{"formula": "Ga₃InPt", "sg": "No. 11", "xc": "DFT (r2SCAN)", "EFG Vzz (Pt) [×10²¹ V/m²]": -12.7, "asymmetry parameter of the electric field gradient at Pt": 0.50}
{"formula": "scheelite YLiF₄", "lab value": "bulk modulus = 81 GPa (Voigt average of ultrasonic elastic constants)", "xc": "optB86b-vdW", "bulk modulus K [GPa]": 84}